Computed values

Crystal, Space group, Case, lab value, Functional, Remark, Result
ScInO3, Pm-3m, -, -, MACE-MPA-0 (machine-learned potential), without LO-TO splitting, highest optical phonon frequency at Γ 612 cm⁻¹
calcium strontium titanium oxide (CaSrTi2O6), "Pmm2, No. 25", "ε_biax = -1.5% in the (001) plane, all other strains zero", -, DFT (PBE), -, energy relative to the unstrained structure 6.636 meV/atom; average in-plane stress (tensile positive) -6.020 GPa
molybdenum tin sulfide (Mo2Sn3S10), "C2/m, No. 12", -2.4% uniaxial deformation along [010], -, rev-vdW-DF2, -, energy relative to the unstrained structure 4.609 meV/atom; σ_uniaxial (tensile > 0) -2.990 GPa
tantalum oxide (Ta2O5), "Pmm2, No. 25", +1.5% uniaxial deformation along [010], -, optB88-vdW, -, m_e* 0.57 mₑ
3R-CuInO2, -, biaxially strained by +0.5% in the (10-10) plane, -, DFT (PBEsol), -, strain perpendicular to the (10-10) plane -0.509 %
MgCoO3, R-3, -, -, SevenNet-0 (machine-learned potential), -, Hill-averaged shear modulus G_H 45.97 GPa; E_Hill 122.3 GPa; elastic tensor component C11 191.5 GPa; elastic tensor component C12 97.06 GPa; elastic tensor component C13 77.53 GPa; elastic tensor component C33 193.4 GPa
titanium niobium vanadium silicide (Ti2NbVSi4), "Pmmm, No. 47", biaxially strained by +3% in the (001) plane, -, DFT (PBE), -, electronic density of states near the Fermi level (within about 0.2 eV) 0.613 states/eV per atom; energy relative to the unstrained structure 12.70 meV/atom; average in-plane stress (tensile positive) 4.609 GPa
Ge3Sn, P63mc, -, -, PET-OMat-S (machine-learned potential), -, volume per atom 27.1 Å³/atom
D019 V3Sn, "P6_3/mmc, No. 194", pressure: 4 GPa, V3Sn (P63/mmc) at ambient pressure: volume = 15.99 Å³/atom (diffraction), DFT (PBEsol), -, volume per atom 14.6 Å³/atom
chalcopyrite ZnSiAs2, "I-42d, No. 122", biaxially strained by -2% in the (100) plane, -, PET-MAD-S 1.6 (machine-learned potential), -, energy relative to the unstrained structure 6.440 meV/atom; average in-plane stress (tensile positive) -2.427 GPa
SrLaZnSbO6, "F-43m, No. 216", -, -, DFT (PBE), doubtful, theoretical bandgap 2.02 eV
zinc-blende GaP, "F-43m, No. 216", -, "Poisson's ratio = 0.305 (298 K), hardness = 940 kgf/mm², or 9.22 GPa (zincblende), longitudinal speed of sound = 6.32 km/s (298 K), transverse speed of sound = 3.75 km/s, Debye temperature = 445 K (zincblende)", DFT (PBEsol), -, "ν_H 0.240; empirically estimated Vickers hardness 8.035 GPa; speed of sound (longitudinal, polycrystalline) 6.113 km s⁻¹; polycrystalline transverse sound velocity 3.576 km s⁻¹; elastic-constant Debye temperature T_D 434.3 K"
ordered GaTe0.5Se0.5, "P-6m2, No. 187", -1.6% uniaxial deformation along [11-20], -, SevenNet-0+D3(BJ) (machine-learned potential), -, energy relative to the unstrained structure 1.052 meV/atom; σ_uniaxial (tensile > 0) -0.787 GPa
ordered In0.25Sc0.75N, "P-6m2, No. 187", [11-20]–[0001] shear strain: +2.25%, -, PBE+D3(BJ)-ATM, -, m_e* 0.26 mₑ
NaGaSe2, I4/mcm, on the lattice of NaGaTe2, -, DFT (PBEsol), -, frequency of the lowest Γ-point optical mode (negative values denote imaginary frequencies) -59.30 cm⁻¹
barium strontium titanium oxide (BaSrTi2O6), "Pmm2, No. 25", +1.5% uniaxial deformation along [100], -, vdW-DF-cx, -, m_e* 0.57 mₑ
AlBN2, "P3m1, No. 156", biaxially strained by -3.6% in the (0001) plane, -, HSE06@PBE, -, theoretical bandgap 4.95 eV
ordered PbS0.2Te0.8, "I4/mmm, No. 139", -, -, PET-MAD-S 1.6 (machine-learned potential), -, elastic tensor component C44 9.67 GPa; ν_H 0.282
Fe-Co-Pd compound Fe5Co4Pd, "P4/mmm, No. 123", -, -, SevenNet-0 (machine-learned potential), doubtful: it relaxed to a cell whose proportions differ from the given one's by over 8%, Hill-averaged shear modulus G_H 40.18 GPa; E_Hill 106.8 GPa; elastic tensor component C11 142.2 GPa; elastic tensor component C12 57.52 GPa; elastic tensor component C13 110.3 GPa; elastic tensor component C33 162.0 GPa
indium gallium aluminum nitride (In2Ga3Al3N8), "Pm, No. 6", "ε_biax = -3% in the (001) plane, all other strains zero", -, DFT (r2SCAN), -, average distance from each atom to its closest neighbor 1.900 angstrom; shortest center-to-vertex distance in the Al coordination polyhedron 1.841 angstrom; d_max from Al to its first coordination shell 1.896 angstrom
Li6NAs, "P-6m2, No. 187", -, -, SCAN, doubtful: it includes the strain energy of another functional's geometry, formation energy from the elements -0.52 eV atom⁻¹
Si7C, "P3m1, No. 156", -1.6% uniaxial deformation along [11-20], -, GFN1-xTB (tight binding), doubtful: this method may have relaxed the cell to another structure than the given one, volume per atom 19.9 Å³/atom
Li2CdSiTe4, "I-4, No. 82", -, -, MACE-MPA-0 (machine-learned potential), -, elastic tensor component C44 14.70 GPa
ordered CoGe0.25Si0.75, "R3, No. 146", biaxially strained by +1% in the (0001) plane, -, MACE-MPA-0 (machine-learned potential), -, volume per atom 11.3 Å³/atom
Ga3N2Sb, "P3m1, No. 156", biaxially strained by +1.5% in the (0001) plane, -, r2SCAN+rVV10, -, theoretical bandgap 0.00 eV
WO3, P4/nmm, -, "WO3 (phase not stated): band gap = 2.7 eV (indirect, approximate)", GW (G0W0 from PBE), -, theoretical bandgap 1.08 eV
sodium lanthanum hafnium oxide (NaLaHf2O6), "P4/mmm, No. 123", -, -, DFT (PBE), doubtful, m_e* 1.30 mₑ
Pt-Cu-Al compound PtCu3Al8, "C222, No. 21", -, -, EAM (force field), -, volume per atom 16.0 Å³/atom
bismuth vanadium selenide (BiVSe4), "Cmmm, No. 65", fixed BiNbSe4 cell, -, DFT (PBEsol), -, total magnetic moment per atom 0.06 μ_B/atom
scandium niobium telluride (ScNbTe4), "P-6m2, No. 187", -, -, PBE+D3(BJ), -, volume per atom 27.0 Å³/atom
alpha-cristobalite SiO2, "P4_32_12, No. 96", -, "highest zone-centre phonon = 1196 cm⁻¹ (powder, infrared spectroscopy)", DFT (PBEsol), without LO-TO splitting, highest optical phonon frequency at Γ 1184 cm⁻¹
LaSbN2I2, "Pmm2, No. 25", -, -, PBE+D4, "doubtful: the average over energy may be far from the value at the Fermi level itself, and can even change the other way", electronic density of states near the Fermi level (within about 0.2 eV) 0.409 states/eV per atom